compound, space group, method, average volume per atom [Å³ per atom], experiment
LiIrO3, "R3c, No. 161", PBEsol, 9.6, -
InSnF3, C2/m, r2SCAN, 20.9, -
MgCo2B2, "Cmmm, No. 65", r2SCAN, 9.7, -
In3Bi2, "P-3m1, No. 164", r2SCAN+rVV10, 32.0, -
TlBr, "Cmcm, No. 63", r2SCAN+rVV10, 32.7, TlBr (Pm-3m): volume = 31.52 Å³/atom (diffraction)
Cs2LaI3Br2, "Cmcm, No. 63", r2SCAN, 43.3, -
Hg2SnSe4, I-42m, r2SCAN, 30.0, Hg2SnSe4 (I-4): volume = 27.55 Å³/atom (diffraction)
Cs2Li3I5, "C2/m, No. 12", r2SCAN+rVV10, 37.9, -
Sr2C6P, "P-3m1, No. 164", r2SCAN+rVV10, 15.1, -
FeGaN2, I-42d, r2SCAN, 11.3, -
Ca2Al3Si, "R-3m, No. 166", r2SCAN, 20.2, -
Ba3SrAs2, "P-3m1, No. 164", r2SCAN, 51.8, -
ReIrAs4, "P2_12_12, No. 18", r2SCAN, 17.4, -
ZrCoBN, "P4/nmm, No. 129", r2SCAN, 10.1, -
Ba2SnNbO6, Fm-3m, r2SCAN, 14.2, -
BaPbTi2O6, I4mm, r2SCAN, 13.0, -
LiCaCl3, C2/c, r2SCAN, 25.1, -
SrBiS2Br, "Pnma, No. 62", r2SCAN+rVV10, 27.8, -
BaPbI, "P4/nmm, No. 129", r2SCAN+rVV10, 39.0, -
PdAs2O6, "P-31m, No. 162", r2SCAN, 10.6, -
BaPd2Sb2, "I4/mmm, No. 139", r2SCAN+rVV10, 24.6, -
Na2Ti2O4(OH)2·H2O, "P2, No. 3", r2SCAN+rVV10, 9.5, -
TiTaB4, "P6/mmm, No. 191", r2SCAN, 8.8, -
Cs2AgGaF6, "Fm-3m, No. 225", r2SCAN+rVV10, 16.6, -
BaPd, "P6_3/mmc, No. 194", r2SCAN, 31.1, -
CeBiO3(IO3), "Pca2_1, No. 29", r2SCAN+D4, 14.2, -
CsNaCdSe2, "I-4m2, No. 119", r2SCAN+rVV10, 30.0, -
Cr4Se5Br2, "C2/m, No. 12", r2SCAN+rVV10, 21.9, -
CsScO2, P63/mmc, r2SCAN+rVV10, 15.9, -
CaB2, "P6/mmm, No. 191", r2SCAN, 12.2, -
V2Be, I4/mmm, PBE, 11.8, -
BaPdPtIn2, "I4mm, No. 107", LDA, 22.9, -